Simulation summary

Formula, Symmetry, Functional, Result, experiment
Sc2Co, "I4/mcm, tetragonal", rVV10, m_spin(Sc) 0.00 Bohr magnetons; m_spin(Co) 0.00 Bohr magnetons, -
ScCo2, Fd-3m, MS2, m_spin(Sc) 0.13 Bohr magnetons; m_spin(Co) 0.81 Bohr magnetons, -
hcp Sc, P63/mmc, LDA, m_spin(Sc) 0.00 Bohr magnetons, -
cubic Laves phase ScNi2, -, HSE06+D3, m_spin(Sc) 0.22 Bohr magnetons; m_spin(Ni) 0.21 Bohr magnetons, -
hexagonal Sc3In, P63/mmc, BLYP, m_spin(Sc) 0.30 Bohr magnetons, "ordered moment = 0.051 μB (for Sc, magnetisation)"
Sc2Al, "P63/mmc, hexagonal", SCAN, m_spin(Sc) 0.33 Bohr magnetons, -